Simulation summary

With r²SCAN, we obtain for double perovskite Ba2YbTaO6 an average volume per atom of 15 Å³/atom. Measurements on Ba2YbTaO6 (Fm-3m) find a volume of 14.77 Å³/atom (diffraction).

Calculations on SrSi2 in P-3m1, No. 164 with r²SCAN yield an rms Fermi velocity of 6.82 10⁵ m/s, a ħω_p,a of 3.22 eV, a Drude plasma frequency for E ∥ b of 3.22 eV and a plasma frequency along the c axis of 2.46 eV.

With r²SCAN, we obtain for Zn2PbSiP4 in I-4, No. 82 a mass density of 4.78 g cm⁻³, a decomposition energy (negative if stable) of 96 meV per atom and a cohesion energy of 3.23 eV/atom.

Calculations on CuPtSbS3 in P212121, No. 19 with r²SCAN yield a formation energy per atom of -0.4 eV/atom.

Calculations on ZnAl2SnP4 in I-42m with r²SCAN yield a calculated direct gap E_g^dir of 1.89 eV.

Calculations on MgMn5O8 in I-4m2, No. 119 with r2SCAN+U (remark: without scattering by spins) yield a κ_L along a at 300 K (BTE, r2SCAN+U) of 16.17 W m⁻¹ K⁻¹, a b-axis lattice thermal conductivity κ_l at T = 300 K from Boltzmann transport theory at the r²SCAN+U level of 16.17 W m⁻¹ K⁻¹, a phonon thermal conductivity in the c direction at 300 K from the BTE with r2SCAN+U force constants of 9.00 W m⁻¹ K⁻¹, a lattice thermal conductivity along the most conductive direction at 300 K (BTE, r2SCAN+U) of 16.17 W m⁻¹ K⁻¹ and a κ_l,avg (300 K, isotopically pure, BTE, r²SCAN+U) of 13.80 W m⁻¹ K⁻¹.

With r2SCAN+rVV10, we obtain for the Sc3Se2S2 (101) surface in C2/m, No. 12 a surface energy per unit area of 0.7 J m⁻².

With GGA-PBEsol, we obtain for HfNi12Zn3 in Im-3m, No. 229 (wavelength: 633, thickness: 10) a spectrally averaged (400–700 nm) volume-normalised absorption of a small nanosphere in water of 15.5 μm² per μm³, a spectrally averaged (700–1350 nm) volume-normalised absorption of a small nanosphere in water of 3.7 μm² per μm³ and an average interband ε_2 from 800 to 2500 nm of 53.6.

Calculations on Y5TeS5 in C2/m, No. 12 with r²SCAN yield a formation energy per atom of -2.1 eV/atom.

Calculations on the (10-17) surface of Ta4C2N in R-3m with r²SCAN yield a workfunction of 3.7 eV.

With HSE06, on the structure from r2SCAN, we obtain for hafnon (HfSiO4) a high-frequency dielectric constant (HSE06) of 3.54. Measurements on HfSiO4 (phase not stated) find an electronic permittivity of 3.8.

Calculations on Sr3Si9B36C in R3m with r²SCAN yield a static dielectric constant ε_0 of 10.

With derived from AMSET without the carriers' screening of phonons (r2SCAN's bands fitted to HSE06's, with spin-orbit coupling), and from the phonons' Boltzmann equation (r2SCAN), we obtain for AgGa2AsSe2 in I-4m2, No. 119 a peak n-type ZT at 600 K with the lattice thermal conductivity scaled from 300 K of 0.392.

Calculations on PbNd2Si2Se8 in C2/c with r2SCAN+rVV10 (remark: 4f moments left out) yield a net magnetization of 0.0 μ_B/atom.

With Boltzmann equation in r2SCAN+U, we obtain for O'3-NaNiO2 in C2/m (temperature: 300, grain: 20) (remark: without scattering by spins) a r2SCAN+U BTE lattice thermal conductivity κ_lat at 300 K, averaged over x, y and z of 17.04 W m⁻¹ K⁻¹, a lattice thermal conductivity along the least conductive direction at 300 K (BTE, r2SCAN+U) of 8.30 W m⁻¹ K⁻¹, a lattice thermal conductivity anisotropy κ_max/κ_min at 300 K (r2SCAN+U, BTE) of 3.57 and an orientationally averaged lattice contribution to the thermal conductivity for a crystallite size of 20 nm at 300 K (DFT+U, r2SCAN functional) of 8.52 W m⁻¹ K⁻¹.

With Boltzmann equation in r2SCAN+U, we obtain for MgFeGaO4 in P4122, No. 91 (temperature: 300) a mean phonon Γ/ω (r2SCAN+U, 300 K) of 1.0 % and a wave-like tunneling fraction of the lattice thermal conductivity at 300 K from the Boltzmann transport equation with r2SCAN+U of 2.01 %.

With Boltzmann equation in PET-OMat, on a structure that the potential relaxed and DFT didn't, we obtain for LiCr(CO3)2 in R-3, No. 148 (temperature: 300, grain: 20) (remark: without scattering by spins) a bb component of the lattice thermal conductivity tensor at 300 K (BTE with MLIP force constants) of 8.26 W m⁻¹ K⁻¹, a lattice contribution to the c-axis thermal conductivity at 300 K from Boltzmann transport theory with a machine learning potential (MLP) of 2.38 W m⁻¹ K⁻¹ and a direction-averaged κ_L for 20 nm grains at 300 K from the phonon BTE with an MLIP of 3.43 W m⁻¹ K⁻¹.

With r²SCAN, we obtain for Ni4GaGe3 in Pmc21, No. 26 a formation energy per atom of -0.3 eV/atom.

With PBE0, we obtain for VOF2 in I4cm, No. 108 a highest magnetic moment on any atom of 0.71 Bohr magnetons, a μ_0M of 0.00 T and an energy by which FM order is favored over the best competing order of -11 meV per magnetic atom.

Calculations on the CuHgAuSiS4 (001) surface in I-4, No. 82 with r²SCAN (remark: perhaps lowered by a distortion) yield a surface energy per unit area of 0.9 J m⁻².

With r²SCAN, we obtain for AlZr3N4 in Pm-3m, No. 221 a rigidity modulus of 134 GPa and a tensile modulus of 340 GPa.

Calculations on Ba2SrZn2P4 in C2/m, No. 12 with r²SCAN yield a rigidity modulus of 33 GPa and a tensile modulus of 82 GPa.

Calculations on ordered ZnSe0.5S0.5 in P3m1, No. 156 with r2SCAN+rVV10 yield a mass density of 4.81 g cm⁻³, a decomposition energy (negative if stable) of 16 meV per atom and a cohesion energy of 3.17 eV/atom.

Calculations on Mn2CrSbO6 in R3, No. 146 (temperature: 300, mass of: Mn, mass: 220.0) with Boltzmann equation in the hybrid HSE06, with Mn's mass set to 220 (remark: without scattering by spins) yield a direction-averaged lattice thermal conductivity κ_lat at 300 K from the HSE06 phonon BTE with one element's atomic mass altered of 6.82 W m⁻¹ K⁻¹, a largest eigenvalue of the κ_l tensor at 300 K (Peierls–Boltzmann equation, HSE06, mass of one species rescaled) of 7.34 W m⁻¹ K⁻¹, a lowest directional κ_L at 300 K from the HSE06 phonon Boltzmann transport equation with one element's mass modified of 5.78 W m⁻¹ K⁻¹, a ratio of maximum to minimum directional lattice thermal conductivity at 300 K from the Boltzmann transport equation with HSE06 and a modified atomic mass for one element of 1.27, an isotopically pure κ_lat at 300 K (orientational average, phonon BTE, HSE06, mass substitution on one element) of 6.83 W m⁻¹ K⁻¹ and an a-axis lattice thermal conductivity at 300 K (BTE, HSE06, atomic mass of one element modified) of 7.34 W m⁻¹ K⁻¹.